First-principles data

r2SCAN meta-GGA predicts that In1 Ni1 Pd1 Pt1 in F-43m, no. 216 has a paramagnetic Curie temperature θp of 22 K. r2SCAN meta-GGA predicts that Mn1 Mo1 Zr1 in Imma, no. 74 has a paramagnetic Curie temperature θp of -69 K. r²SCAN+U gives Ag2 Eu1 Te2 in P-3m1, no. 164 a paramagnetic Curie temperature θp of 3.4 K. r2SCAN meta-GGA gives Ag1 Bi1 Cu1 O4 in Imma, no. 74 a paramagnetic Curie temperature θp of 28 K. r2SCAN meta-GGA predicts that Fe2 La2 N1 P2 in C2/m, no. 12 (remark: With all its spins parallel, the crystal lies 58 meV per spin above this order in r2SCAN, which is far less than in the model. So its spins don't follow the model, and none of these values can be relied on) has a paramagnetic Curie temperature θp of -296 K. r2SCAN meta-GGA gives Al2 Cu1 Fe1 Ir2 Zr2 in P-4m2, no. 115 a paramagnetic Curie temperature θp of -49 K and a magnon velocity (minimum) of 61 km s⁻¹. r²SCAN+U predicts that rock-salt europium(II) selenide has a paramagnetic Curie temperature θp of 13 K. As measured, EuSe (Fm-3m) has a Curie-Weiss temperature of 9 K (undoped, insulating). r2SCAN meta-GGA predicts that Ca1 Ir2 Nb1 V1 in I-4m2, no. 119 has a paramagnetic Curie temperature θp of 26 K. r2SCAN meta-GGA gives Ir1 Ti2 V1 in P4/mmm, no. 123 a paramagnetic Curie temperature θp of 56 K. r²SCAN+U gives EuIBr in Pnma a paramagnetic Curie temperature θp of 3.3 K. r2SCAN meta-GGA predicts that MnV2O4 in I41/a has a paramagnetic Curie temperature θp of -159 K. r2SCAN meta-GGA gives Cr1 Mn1 O4 V1 in Imma, no. 74 a paramagnetic Curie temperature θp of -201 K. r2SCAN meta-GGA predicts that S8 V9 in P1, no. 1 has a paramagnetic Curie temperature θp of -1670 K, a magnon band width of 593 meV, a maximum magnon velocity v_max of 76 km s⁻¹ and a magnon velocity (minimum) of 45 km s⁻¹. r2SCAN meta-GGA predicts that Pd6 Ti5 Zr1 in Cmmm, no. 65 has a paramagnetic Curie temperature θp of 177 K. r2SCAN meta-GGA predicts that Ir3 O8 Sr2 in C2/m, no. 12 has a paramagnetic Curie temperature θp of -15 K. r2SCAN meta-GGA predicts that Fe2 La1 O7 Sr2 in I4/mmm, no. 139 has a paramagnetic Curie temperature θp of 365 K. r2SCAN meta-GGA gives Cd2Fe3O8 in C2 a paramagnetic Curie temperature θp of -380 K. r2SCAN meta-GGA gives Mn2Ga in I4/mmm (remark: With all its spins parallel, the crystal lies 23 meV per spin above this order in r2SCAN, which is far more than in the model. So its spins don't follow the model, and none of these values can be relied on) a paramagnetic Curie temperature θp of -1590 K. In the lab, Mn2Ga (h) shows a Curie-Weiss temperature of -953 K (1113 to 1163 K). r2SCAN meta-GGA gives Co1 Fe1 Zr6 in Amm2, no. 38 a paramagnetic Curie temperature θp of 275 K. r2SCAN meta-GGA predicts that NiMn2O4 in Fdd2 has a paramagnetic Curie temperature θp of -409 K. Experimentally, NiMn2O4 (Fd-3m) has a Curie-Weiss temperature of -392 K. r2SCAN meta-GGA predicts that Ir1 O6 Ti1 Y1 in C2/c, no. 15 has a paramagnetic Curie temperature θp of 7.1 K and a magnon velocity (minimum) of 1.9 km s⁻¹. r2SCAN meta-GGA gives Ba3 Li1 O9 Os2 in P6_3/mmc, no. 194 a paramagnetic Curie temperature θp of 43 K. r2SCAN meta-GGA predicts that VH2 (vanadium dihydride) in I4/mmm, no. 139 (remark: The state that began with all its spins parallel has lost its moments, and lies 139 meV per spin above this order in r2SCAN, which is far more than parallel spins do in the model. So its spins don't follow the model, and none of these values can be relied on) has a paramagnetic Curie temperature θp of 564 K, a maximum magnon velocity v_max of 59 km s⁻¹ and a magnon velocity (minimum) of 44 km s⁻¹. r2SCAN meta-GGA gives CsCo2Se3 in Cmcm a paramagnetic Curie temperature θp of -331 K. r2SCAN meta-GGA gives Cu1 Fe1 Sb2 in P-3m1, no. 164 (remark: With all its spins parallel, the crystal lies 36 meV per spin above this order in r2SCAN, which is far more than in the model. So its spins don't follow the model, and none of these values can be relied on) a paramagnetic Curie temperature θp of 47 K. r²SCAN+U predicts that MnO2 (manganese dioxide) in P4_2/m, no. 84 has a paramagnetic Curie temperature θp of 35 K and a maximum magnon velocity v_max of 3.1 km s⁻¹. Experiment gives MnO2 (phase not stated) a Curie-Weiss temperature of -480 K. r2SCAN meta-GGA gives W2FeB2 in Immm a paramagnetic Curie temperature θp of 183 K. r2SCAN meta-GGA gives C3 La2 Mn2 in C2/m, no. 12 (remark: With all its spins parallel, the crystal lies 69 meV per spin above this order in r2SCAN, which is far more than in the model. So its spins don't follow the model, and none of these values can be relied on) a paramagnetic Curie temperature θp of 219 K. r²SCAN+U gives Eu1 Ge3 Rh1 in I4mm, no. 107 a paramagnetic Curie temperature θp of -24 K. When it is measured, the Curie-Weiss temperature is -11 K (along c, with the field along [001], from the magnetic susceptibility, on a single crystal). r²SCAN+U predicts that Eu1 Si1 Zn1 in P6_3/mmc, no. 194 has a paramagnetic Curie temperature θp of 5.4 K. r2SCAN meta-GGA gives Au2 Hf1 in I4/mmm, no. 139 a paramagnetic Curie temperature θp of 34 K. r2SCAN meta-GGA predicts that Ag1 Co4 Ga5 in P4/mmm, no. 123 has a paramagnetic Curie temperature θp of -59 K.